Computed values

Task: estimate the r2SCANh result for TlBiS2 (thallium bismuth sulfide) in R-3m, rhombohedral.
Answer: formation enthalpy -0.5 eV per atom

Q: What does HSE06 give for KNb3O8 (potassium triniobate) in Cmcm, orthorhombic?
A: The calculated E_g is 4.2 eV.
In the lab, it shows an optical gap of 3.7 eV (at an unstated temperature, on a powder).

Task: estimate the LAK result for CrLiGe2O6 in P21/c, monoclinic.
Answer: a-axis length 9.593 angstrom, b 8.833 angstrom, length of lattice vector c 5.405 angstrom and β angle 103.00 degrees
Measurements on it find a = 9.792, b = 8.715, c = 5.335 Å (monoclinic pyroxene, low-temperature, 2 K, neutron powder diffraction, on the paper's own axes).

Q: What does r2SCANh give for wolframite indium tantalate?
A: The a-axis length is 4.831 angstrom, the b is 5.782 angstrom, the length of lattice vector c is 5.155 angstrom and the β angle is 91.32 degrees.
Experimentally, it has a = 4.829, b = 5.779, c = 5.159 Å (powder XRD, on the paper's own axes).

Q: What does HSEsol give for BaV2O8Se in Pnma, orthorhombic?
A: The calculated minimum direct energy gap is 3.39 eV.
Experiment gives it a band gap of 2.13 eV (powder, UV-vis diffuse reflectance).

Q: What does vdW-DF-cx give for B1 calcium selenide?
A: The rigidity modulus μ of the isotropic aggregate is 35.4 GPa, the E (polycrystalline average) is 86.4 GPa, the ν_iso is 0.220, the second-order elastic constant C11 is 120 GPa, the second-order elastic constant C12 is 17.0 GPa and the second-order elastic constant C13 is 17.0 GPa.

Q: What does HSE06 give for thallium niobium sulfide (Tl4Nb2S11) in P-1, triclinic?
A: The mean atomic volume is 28 Å^3/atom.
As measured, it has a volume of 25.44 Å³/atom (diffraction).

Task: estimate the r2SCAN result for high-temperature germanium disulfide.
Answer: a-axis length 6.799 angstrom, b 16.336 angstrom, length of lattice vector c 12.119 angstrom and β angle 91.09 degrees
Measurements on it find a = 6.695, b = 16.037, c = 11.423 Å (monoclinic layered, single crystal, 300 K, single-crystal X-ray diffraction, on the paper's own axes).

Q: What does r2SCAN+D4 give for Ag2MoI4O14 in C2/c?
A: The mean atomic volume is 14 Å^3/atom.
Experiment gives it a volume of 14.80 Å³/atom (293 K, diffraction).

Task: estimate the PBEsol result for sillenite-type TiBi12O20.
Answer: formation enthalpy -1.4 eV per atom

Q: What does optB88-vdW give for tenorite (cupric oxide) (remark: without LO-TO splitting)?
A: The ω_max(Γ) is 521 cm^-1.
In experiments on it, the highest zone-centre phonon is 625 cm⁻¹ (monoclinic (tenorite), powder, 300 K, Raman spectroscopy).

Q: What does r2SCAN give for orthorhombic zinc monoantimonide?
A: The bulk elastic modulus is 56 GPa.
Measurements on it find a bulk modulus of 54.75 GPa (single crystal, 300 K, Hill average of ultrasonic elastic constants).

Q: What does PBE give for lanthanum zirconium sulfide (La2ZrS5) in Pnma, orthorhombic?
A: The mean atomic volume is 22 Å^3/atom.
As measured, it has a volume of 21.71 Å³/atom (100 K, diffraction).

Q: What does PBE give for monoclinic potassium chlorate?
A: The a-axis length is 4.745 angstrom, the b is 5.739 angstrom, the length of lattice vector c is 7.416 angstrom and the β angle is 110.41 degrees.
Experimentally, it has a = 4.657, b = 5.591, c = 7.099 Å (single crystal, single-crystal X-ray diffraction, on the paper's own axes).

Q: What does vdW-DF-cx give for shandite-type Sn2Co3S2?
A: The a-axis length is 5.309 angstrom and the length of lattice vector c is 13.007 angstrom.
Experiment gives Sn2Co3S2 (R-3m) a = 5.357, c = 13.127 Å (diffraction).

Q: What does r2SCANh give for PbCl2-type thorium disulfide?
A: The a-axis length is 7.283 angstrom, the b is 4.307 angstrom and the length of lattice vector c is 8.637 angstrom.
Experiment gives ThS2 (Pnma) a = 7.267, b = 4.273, c = 8.615 Å (diffraction, on the paper's own axes).

Q: What does r2SCAN with independent particles and r2SCAN's gap, at long wavelengths give for c-boron nitride (structure from r2SCAN relaxation)?
A: The refractive index is 2.10 and the birefringence Δn is 0.000.
As measured, it has a refractive index of 2.12 (cubic). As measured, BN (hexagonal layered (hBN), P63/mmc) has a size of the birefringence of 0.9 (single crystal, at 250 nm, optically negative, imaging spectroscopic ellipsometry).

Task: estimate the G0W0@r2SCAN result for sodium cadmium tin sulfide (Na2CdSnS4) in C2, monoclinic (at the r2SCAN+rVV10 geometry).
Answer: calculated E_g 3.6 eV

Q: What does r2SCANh give for intermetallic Pd2In3 in P-3m1, trigonal?
A: The formation enthalpy is -0.6 eV per atom.
Experimentally, Pd2In3 (P-3m1) has a formation enthalpy of -276.1 kJ/mol, or -0.5724 eV/atom (powder, 320 K, tin solution calorimetry).

Task: estimate the SCAN result for 3C-silicon carbide in F-43m, cubic (remark: without LO-TO splitting).
Answer: ω_max(Γ) 798 cm^-1
In experiments on it, the highest zone-centre phonon is 797.5 cm⁻¹ (3C (zinc blende), 292 K, FTIR reflectance).

Task: estimate the PBE result for NaBrO3 in P213.
Answer: second-order elastic constant C33 46.0 GPa, second-order elastic constant C44 14.3 GPa and second-order elastic constant C66 14.3 GPa
Measurements on it find a C44 of 15.23 GPa (single crystal, 298 K).

Q: What does r2SCAN give for Sr2Si5N8 in Pmn21?
A: The a-axis length is 5.697 angstrom, the b is 6.830 angstrom and the length of lattice vector c is 9.310 angstrom.

Task: estimate the r2SCAN0 result for Al2Ca3Si3O12 in Ia-3d, cubic (remark: of the electrons alone, at long wavelengths).
Answer: refractive index 1.70 and birefringence Δn 0.000
In the lab, it shows a refractive index of 1.744 (grossular garnet, single crystal, at 589 nm).

Q: What does BLYP give for rhombohedral boron carbide?
A: The clamped-ion dielectric permittivity ε(∞) is 7.95.

Q: What does B3LYP give for L12 PtFe3?
A: The a-axis length is 3.816 angstrom.
Measurements on it find a = 3.73 Å (L1_2 cubic).

Q: What does r2SCAN+D3 give for hcp Gd in P63/mmc?
A: The second-order elastic constant C33 is 80.4 GPa, the second-order elastic constant C44 is 23.6 GPa and the second-order elastic constant C66 is 25.6 GPa.
In experiments on it, the C33 is 71.2 GPa (single crystal) and the C44 is 20.8 GPa (single crystal).

Q: What does r2SCAN+D4 give for rock-salt rubidium chloride?
A: The mean atomic volume is 36 Å^3/atom.
In experiments on RbCl (Fm-3m), the volume is 35.60 Å³/atom (diffraction).

Task: estimate the BEEF-vdW result for OsAl2 in I4/mmm.
Answer: formation enthalpy -0.6 eV per atom

Q: What does HSE06+D3 give for α-lithium orthoborate?
A: The clamped-ion dielectric permittivity ε(∞) is 2.51.

Task: estimate the r2SCAN result for Co2B (dicobalt boride) in I4/mcm, tetragonal.
Answer: cohesive energy per atom 5.37 eV per atom

Task: estimate the optB88-vdW result for uvarovite (Cr2Ca3Si3O12).
Answer: formation enthalpy -3.0 eV per atom
In the lab, it shows a formation enthalpy of -6034.6 kJ/mol (uvarovite, 298 K).

Task: estimate the HSEsol result for CrB-type niobium monoboride.
Answer: T_D 803 K
Experiment gives it a Debye temperature of 566 K (calorimetric, traces of Nb3B2, low-temperature specific heat).